Simulation summary

ordered Sn<sub>0.5</sub>Ge<sub>0.5</sub>Se in Pm, no. 6 by WC => computed band gap 0.00 eV
NaBeSb in P63/mmc, Ga substituting for Be, under -1.6% of biaxial strain in the (0001) plane, 1 in 8 by PBEsol+D3 (remark: doubtful) => total spin magnetic moment of the cell 0.306 μ_B, largest atomic spin magnetic moment 0.030 μ_B
(1 1 0) ordered Sn<sub>0.5</sub>Ge<sub>0.5</sub>O<sub>2</sub> surface in I4<sub>1</sub>md, no. 109, 7.0 Å thick by DFT-HSE06 (remark: doubtful: the step to a band edge, which was taken from another method's bands, may not hold here) => computed band gap 3.09 eV
ZrS<sub>2</sub>, free-standing 2D crystal by DFT (LDA) => VBM depth below vacuum 6.63 eV
HfSe2 in P-3m1, Cl substituting for Se, under -0.75% of biaxial strain in the (0001) plane, 1 in 18 by PBE+D3(BJ) => computed largest gap near E<sub>F</sub> 0.334 eV, computed HOMO-LUMO gap 0.000 eV [expt.: undoped HfSe2 (P-3m1): band gap = 1.24 eV (300 K, transmittance and thermoreflectance)]
(0 0 1) RhLaO<sub>3</sub> surface in Pnma, no. 62, 10.9 Å thick by DFT-r2SCAN => electron affinity (EA) 3.97 eV
(11-20) IrLi surface in P-6m2, no. 187, 4.0 Å thick by DFT-PBEsol => ⟨d<sub>NN</sub>⟩ 2.563 Å, distance between the top and bottom atomic planes of the slab 3.160 Å, minimum nearest-neighbour distance 2.382 Å
Al<sub>2</sub>GaInN<sub>4</sub> in P-42m, no. 111, neutral point defect Ga<sub>In</sub>, 32-atom host supercell, chemical potentials taken from the elemental phases by DFT (LDA) (remark: doubtful: it includes the strain energy of another functional's geometry) => formation energy -1.34 eV
Bi1 Br4 I2 In1 in P1, two-dimensional crystal, 2L by PBE0@PBE => computed E<sub>g</sub> (direct) 3.818 eV
NbLuSe<sub>4</sub> in P-6m2, no. 187, point defect Ti<sub>Nb</sub>, -1% (0001) epitaxial strain, dopant fraction 1/4 by DFT-PBE => electronic density of states near the Fermi level (within about 0.4 eV) 0.746 states/eV per atom, largest atomic spin magnetic moment 0.001 μ_B
BN, point defect O<sub>N</sub> in a sheet, 1 in every 16 substituted by r2SCAN+D3(BJ) => energy of substitution 2.00 eV
BiSb3Te6 in Pm by PET-OMat-S+D3(BJ) (machine-learned potential) (remark: without LO-TO splitting) => highest phonon wavenumber at q = 0 (without LO–TO splitting) 159 cm⁻¹
Fe<sub>2</sub>Sr<sub>3</sub>O<sub>5</sub> in Immm, no. 71 by DFT-r2SCAN => electronic density of states near the Fermi level (within about 0.2 eV) 0.248 states/eV per atom, spin polarisation near the Fermi level -43.91 %, largest atomic spin magnetic moment 2.901 μ_B [expt.: ordered moment = 2.76 μB (for Fe, 1.4 K, neutron powder diffraction)]
SnGeSi<sub>2</sub>O<sub>8</sub> in P1, no. 1 by rigid-ion Morse (force field) => atomic volume 16.7 Å³ per atom
C54 TiSi2 in Fddd, V substituting for Ti, 25% V by DFT-PBE => electronic density of states near the Fermi level (within about 0.4 eV) 0.327 states/eV per atom
(11-20) ordered Hg<sub>0.5</sub>Zn<sub>0.5</sub>Te surface in P3m1, no. 156, 9.0 Å thick by DFT-PBEsol => VBM depth below vacuum 5.30 eV